Calculated properties

| compound | space group | system | theory | remark | result | expt. |
|---|---|---|---|---|---|---|
| ScGdO$_2$ | R-3m | pressure: 12 GPa | r2SCAN | - | lowest optical phonon at the zone centre (negative if imaginary) 129.8 cm⁻¹ | - |
| AlSiP | P3m1 | - | PBEsol+D3(BJ) | - | volume 20.0 Å³/atom | - |
| alpha-NaFeO2-type SrHfN2 | R-3m | - | PBEsol | - | lattice constant a 3.320 Å; lattice constant c 17.58 Å; density 8.730 g/cm³; mean distance to the nearest neighbour 2.335 Å | a = 3.345, c = 17.678 Å (powder X-ray diffraction) |
| AlGa$_4$As$_2$Sb$_3$ | Cm | - | PBEsol | - | volume 26.1 Å³/atom | - |
| Ti2Ge5C7 | R3m | - | HSE06 | - | calculated smallest direct gap 2.309 eV | - |
| IrLaSr | P3m1 | - | r2SCAN | without LO-TO splitting | top optical phonon 140 cm-1 | - |
| ordered In$_{0.6}$Al$_{0.4}$As | R3m | +3% uniaxial strain parallel to [0001] | evGW0@r²SCAN | - | calculated band gap 0.82 eV | - |
| AlHf$_4$C$_2$As | P-6m2 | constrained to the Hf$_4$SnC$_2$As lattice | r2SCAN | - | mean distance to the nearest neighbour 2.454 Å; mean distance from the Al site to its 12 nearest neighbours 3.205 Å | - |
| Ni$_2$AgMo | I4/mmm | - | HSE06 | - | volume 13.1 Å³/atom | - |
| ZrAg$_2$Cl$_6$ | R-3 | ε$_{biax}$ = -2% in the (0001) plane | rVV10 | - | volume 24.3 Å³/atom | - |
| HSF | P2$_1$2$_1$2$_1$ | - | optB88-vdW | doubtful: it relaxed to a cell whose proportions differ from the given one's by over 8% | volume 11.8 Å³/atom | - |
| NbTi$_2$Si$_2$ | P4/mbm | -1.5% uniaxial strain parallel to [110] | r2SCAN | - | mean transverse strain 0.449 % | - |
| ZrSnHf$_2$Se$_8$ | P3m1 | - | rVV10 | doubtful: the gap is so narrow that the bands may be inverted | hole mass (harmonic mean over directions) 0.473 m_e | - |
| Rb3K2AgSb2 | R-3m | - | PBEsol | - | bulk modulus 16 GPa | - |
| LiAgSrSi$_2$ | I-4m2 | constrained to the SrAgCuSi$_2$ lattice | r2SCAN | - | phonon-limited resistivity at 300 K 15.8 μΩ cm | - |
| In2GaAlSb3As | P1 | - | PET-MAD-S 1.6 (machine-learned potential) | - | volume 30.2 Å³/atom | - |
| ScAlGe$_2$O$_7$ | C2 | - | PBEsol | - | volume 11.3 Å³/atom | - |
| ScY$_2$Mg$_3$ | P4/mmm | - | r2SCAN | without LO-TO splitting | top optical phonon 247 cm-1 | - |
| Be2HgZnTe4 | P3m1 | - | PBEsol | - | bulk modulus 51 GPa | - |
| VO3 | P6322 | - | r2SCAN | - | net moment 0.25 μB/atom | - |
| tetragonal IrV | - | - | PBEsol | without LO-TO splitting | top optical phonon 246 cm-1 | - |
| Be3ZnSe4 | P-43m | +1.5% biaxial strain in the (110) plane | r2SCAN | - | density 4.465 g/cm³; mean distance to the nearest neighbour 2.284 Å; shortest distance from Be to its first shell of neighbours 2.265 Å; longest distance from Be to its first shell of neighbours 2.289 Å; strain normal to the (110) plane -0.774 % | - |
| SnHgAg$_2$STe$_3$ | Cm | pressure: 6 GPa | r2SCAN | - | volume 27.3 Å³/atom | - |
| BaCa$_2$Te$_3$ | P-3m1 | - | PBEsol | - | energy of formation -1.66 eV/atom | - |